Compound & Symmetry & Case & Functional & Remark & Result & experiment \\
\hline
BeS & P-3m1 & on the lattice of BeSe & B3PW91 & - & calculated smallest direct gap 5.921 eV & - \\
monoclinic Bi3SbTe6 & Cm & - & vdW-DF2 & - & energy of mixing from Sb2Te3 and Bi2Te3 in the P-3m1 structure 0.502 meV/atom & - \\
hexagonal TiPtAl & P63/mmc & - & DFT (r2SCAN) & - & lattice constant a 4.407 Å; lattice constant c 5.441 Å; density 9.796 g/cm³; mean distance to the nearest neighbour 2.603 Å & a = 4.393, c = 5.484 Å (single crystal, single-crystal X-ray diffraction) \\
monoclinic Al2Ir & C2/m & on the lattice of Al2Cu & DFT (LDA) & - & density of states within about 0.2 eV of the Fermi level 0.379 states/eV per atom & - \\
tetragonal Sr4CoAu & P4/mmm & - & r2SCAN+SOC & - & net moment 0.14 μB/atom & - \\
GaAl2P2Sb & I-4m2 & +3% biaxial strain in the (001) plane & DFT (r2SCAN) & without LO-TO splitting & top optical phonon 401 cm-1 & - \\
monoclinic Pb2HgS3 & C2/m & - & SevenNet-l3i5 (machine-learned potential) & - & shear modulus (Hill average) 12.43 GPa; Young's modulus (Hill average) 33.18 GPa; Poisson's ratio (Hill average) 0.335; longitudinal speed of sound in a polycrystal 2.587 km/s; transverse speed of sound in a polycrystal 1.288 km/s; elastic Debye temperature 144.7 K & - \\
cubic NaBaSrO6I & F-43m & - & DFT-PBEsol & - & bulk modulus 89 GPa & - \\
tetragonal Pt2RhCu3 & P4/mmm & - & vdW-DF2 & doubtful: it includes the strain energy of another functional's geometry & energy of formation 0.08 eV/atom & - \\
monoclinic Cs2Cd2SnTe4 & C2/m & - & hybrid DFT (HSE06) & - & volume 39.0 Å³/atom & - \\
hexagonal Zr3CN2 & P-62m & - & r2SCAN+D3(BJ)-ATM & - & volume 12.6 Å³/atom & - \\
cubic NbIrCu4 & F-43m & - & MACE-MPA-0 (machine-learned potential) & - & bulk modulus 232 GPa & - \\